Simulation summary

When PdGe2Te4 (space group No. 166) is calculated with DFT (r2SCAN), the cell volume per atom is 27.5 A^3/atom.
We ran r2SCAN+rVV10 on NiY2Br (space group No. 62) and found that its cell volume per atom is 25.4 A^3/atom.
When Co2BeO4 (space group No. 186) is calculated with DFT (r2SCAN), the cell volume per atom is 8.1 A^3/atom.
We ran DFT (r2SCAN) on 1T-IrTe2 and found that its cell volume per atom is 25.1 A^3/atom. When IrTe2 (C2) is measured, the volume is 23.77 Å³/atom (100 K, diffraction).
We ran DFT (r2SCAN) on CoNiSb (space group Cmcm) and found that its cell volume per atom is 14.1 A^3/atom.
When Ra3SiO (space group No. 62) is calculated with r2SCAN+rVV10, the cell volume per atom is 33.5 A^3/atom.
When MnV2O7 (space group P312) is calculated with r2SCAN+U, the cell volume per atom is 14.2 A^3/atom.
When ThIrSn3 (space group I4mm) is calculated with r2SCAN+rVV10, the cell volume per atom is 24.5 A^3/atom.
When CoK3O4 (space group No. 121) is calculated with r2SCAN+U, the cell volume per atom is 18.0 A^3/atom.
We ran DFT (r2SCAN) on Al6Th2Tb (space group No. 191) and found that its cell volume per atom is 22.4 A^3/atom.
We ran DFT (r2SCAN) on ScRe2BC (space group Cmcm) and found that its cell volume per atom is 12.5 A^3/atom.
When cubic perovskite PaKO3 is calculated with DFT (r2SCAN), the cell volume per atom is 16.5 A^3/atom.
When 6R-TaS2 (space group R3m) is calculated with rev-vdW-DF2, the cell volume per atom is 19.2 A^3/atom. Experiment gives TaS2 (Fmm2) a volume of 35.06 Å³/atom (diffraction).
We ran DFT (r2SCAN) on PdMg3 (space group No. 185) and found that its cell volume per atom is 19.2 A^3/atom. When it is measured, the volume is 19.39 Å³/atom (293 K, diffraction).
When Li3AgTe2 (space group Pn-3m) is calculated with DFT (r2SCAN), the cell volume per atom is 23.6 A^3/atom.
We ran DFT (r2SCAN) on BiAc2Te (space group No. 227) and found that its cell volume per atom is 39.5 A^3/atom.
When Ti2ZrSc2N5 (space group No. 12) is calculated with DFT (r2SCAN), the cell volume per atom is 10.7 A^3/atom.
We ran r2SCAN+rVV10 on RaSeS (space group C2/m) and found that its cell volume per atom is 31.6 A^3/atom.
When ThHgTe4 (space group No. 125) is calculated with r2SCAN+rVV10, the cell volume per atom is 36.1 A^3/atom.
We ran r2SCAN+rVV10 on alpha-TaO5P and found that its cell volume per atom is 11.6 A^3/atom. Measurements on TaO5P (P21/c) find a volume of 14.08 Å³/atom (diffraction).
When Dy6Ni16Ge7 (space group Fm-3m) is calculated with DFT (r2SCAN), the cell volume per atom is 14.3 A^3/atom.
When Pt2YPr2 (space group No. 12) is calculated with DFT (r2SCAN), the cell volume per atom is 26.6 A^3/atom.
When ErNa3Cl6 (space group No. 165) is calculated with r2SCAN+rVV10, the cell volume per atom is 24.8 A^3/atom. Experimentally, ErNa3Cl6 (P21/c) has a volume of 25.21 Å³/atom (diffraction).
When B1 BaTe is calculated with r2SCAN+rVV10, the cell volume per atom is 43.2 A^3/atom. Measurements on it find a volume of 42.62 Å³/atom (diffraction).
We ran DFT (r2SCAN) on ordered Cs0.5Na1.5O (space group No. 12) and found that its cell volume per atom is 19.1 A^3/atom.
We ran r2SCAN+rVV10 on TiHf2CsTe2 (space group No. 123) and found that its cell volume per atom is 26.1 A^3/atom.
When CaICl (space group No. 129) is calculated with DFT (r2SCAN), the cell volume per atom is 47.0 A^3/atom.
We ran DFT (r2SCAN) on alpha-ZnK2Br4 and found that its cell volume per atom is 33.9 A^3/atom. Experiment gives ZnK2Br4 (P21/m) a volume of 33.26 Å³/atom (291 K, diffraction).
When ScNaB2O5 (space group No. 14) is calculated with DFT (r2SCAN), the cell volume per atom is 10.9 A^3/atom. In experiments on it, the volume is 11.06 Å³/atom (293 K, diffraction).
We ran DFT (r2SCAN) on Na2ZrP2 (space group P-3m1) and found that its cell volume per atom is 21.2 A^3/atom.
We ran DFT (r2SCAN) on Na3AsS4 (space group Cmc21) and found that its cell volume per atom is 22.0 A^3/atom.
When Tl4CdPt3Cs2 (space group No. 194) is calculated with DFT (r2SCAN), the cell volume per atom is 30.4 A^3/atom.